We ran r²SCAN+rVV10 on Ca3HgO4 (P-3m1) and found that its atomic volume is 15 A^3/atom. We ran r2SCAN on B2Co2Gd (I4/mmm) and found that its atomic volume is 12 A^3/atom. We ran r2SCAN on AuLiNa2 (Cmme) and found that its atomic volume is 26 A^3/atom. When fluorite-type Al2Au is calculated with PBEsol, the atomic volume is 18 A^3/atom. Experimentally, it has a volume of 18.00 Å³/atom (diffraction).